Crystal & Symmetry & System & experiment & Method & Remark & Result \\
\hline
rhombohedral C$_4$Ti$_3$W & R$\bar{3}$m & Ta dopant on a Ti site (site 2 of 2), 1 in every 12 substituted & - & DFT-LDA & doubtful: it includes the strain energy of another functional's geometry & substitutional energy 0.15 eV \\
ilmenite-type CdO$_3$Sn & - & - & - & MS2 & doubtful & hole eff. mass (directional harmonic avg.) 2.585 m0 \\
Cd2 S1 Se1 Te2 Zn2 & No. 25 & - & - & Stillinger-Weber (force field) & - & bulk modulus 61 GPa \\
monoclinic CIY & C2/m & atomically thin sheet, 2-layer slab & bulk CIY (C2/m): band gap 0 eV (a metal, no gap) & RPBE & - & calculated bandgap energy 0.00 eV \\
monoclinic SSeSn & P2$_1$/m & atomically thin sheet, 1-layer & - & r²SCAN+D3(BJ) & - & cleavage energy 0.28 J/m2 \\
BaSrTi2O6 & P4/mmm & - & - & DFT-LDA & - & formation energy per atom -3.50 eV per atom \\
rhombohedral LaO$_2$Rb & R$\bar{3}$m & - & volume 19.82 Å³/atom (diffraction) & CHGNet 0.3.0 (machine-learned potential) & - & cell volume per atom 20.3 Å^3/atom \\
orthorhombic C$_3$Si$_2$Sn & Imm2 & - & - & rev-vdW-DF2 & - & cell volume per atom 14.3 Å^3/atom \\